DFT results

formula & symmetry & method & remark & result & observed \\
\hline
lithium metagermanate (Li2GeO3) & Cmc21, #36 & DFT-r2SCAN & - & Young's modulus (isotropic average) 113 GPa; isotropic Poisson ratio ν 0.256; elastic stiffness constant C11 138 GPa; elastic stiffness constant C12 47.0 GPa; elastic stiffness constant C13 50.9 GPa; elastic stiffness constant C33 139 GPa & - \\
cubic cesium lead chloride & - & DFT-r2SCAN & - & Young's modulus (isotropic average) 27.5 GPa; elastic stiffness constant C11 57.5 GPa; elastic stiffness constant C12 8.3 GPa; elastic stiffness constant C13 8.3 GPa; elastic stiffness constant C33 57.5 GPa; elastic stiffness constant C44 5.4 GPa & C44 = 5.04 GPa (by ultrasound) \\
zinc-blende boron phosphide & - & DFT-r2SCAN & - & Young's modulus (isotropic average) 389 GPa; isotropic Poisson ratio ν 0.116; elastic stiffness constant C12 72.5 GPa; elastic stiffness constant C13 72.5 GPa; elastic stiffness constant C44 198 GPa; elastic stiffness constant C66 198 GPa & Young's modulus = 324 GPa, Poisson's ratio = 0.15 (polycrystal, derived from nanoindentation modulus and X-ray bulk modulus), C12 = 100 GPa (zincblende, 298 K, Brillouin scattering), C44 = 160 GPa (zincblende, 298 K, Brillouin scattering) \\
bcc iron & Im-3m, #229 & DFT-r2SCAN & - & Young's modulus (isotropic average) 178 GPa; isotropic Poisson ratio ν 0.334; elastic stiffness constant C12 156 GPa; elastic stiffness constant C13 156 GPa; elastic stiffness constant C44 102 GPa; elastic stiffness constant C66 102 GPa & Young's modulus = 200 GPa (bcc, average), Poisson's ratio = 0.28 (α, bcc), C12 = 141 GPa (α, single crystal), C44 = 116 GPa (bcc, 250 K) \\
spinel Sn3N4 & Fd-3m & DFT-r2SCAN & - & Young's modulus (isotropic average) 269 GPa; isotropic Poisson ratio ν 0.257; elastic stiffness constant C11 280 GPa; elastic stiffness constant C12 137 GPa; elastic stiffness constant C13 137 GPa; elastic stiffness constant C33 280 GPa & - \\
AuGa2 & Fm-3m, #225 & DFT-r2SCAN & - & Young's modulus (isotropic average) 53.0 GPa; isotropic Poisson ratio ν 0.398; elastic stiffness constant C11 102 GPa; elastic stiffness constant C12 78.7 GPa; elastic stiffness constant C13 78.7 GPa; elastic stiffness constant C33 102 GPa & - \\
marcasite-type FeSe2 & Pnnm & DFT-r2SCAN & - & Young's modulus (isotropic average) 241 GPa; isotropic Poisson ratio ν 0.179; elastic stiffness constant C12 42.0 GPa; elastic stiffness constant C13 81.2 GPa; elastic stiffness constant C33 245 GPa; elastic stiffness constant C44 79.1 GPa & - \\
gray arsenic & - & DFT-r2SCAN & it relaxed far from the starting structure & Young's modulus (isotropic average) 33.2 GPa; isotropic Poisson ratio ν 0.227; elastic stiffness constant C12 20.5 GPa; elastic stiffness constant C13 7.0 GPa; elastic stiffness constant C33 6.6 GPa; elastic stiffness constant C44 1.8 GPa & Young's modulus = 75.8 GPa, C12 = 30.3 GPa (trigonal, single crystal, 298 K), C13 = 62.3 GPa (295 K, quoted from Pace et al.), C33 = 59.1 GPa (α-As), C44 = 22.5 GPa (trigonal, single crystal, 298 K) \\
Ag & Fm-3m & DFT-r2SCAN & - & Young's modulus (isotropic average) 80.2 GPa; isotropic Poisson ratio ν 0.371; elastic stiffness constant C12 93.1 GPa; elastic stiffness constant C13 93.1 GPa & Young's modulus = 75.8 GPa (fcc), Poisson's ratio = 0.37 (fcc), C12 = 93.7 GPa (single crystal, 300 K, adiabatic) \\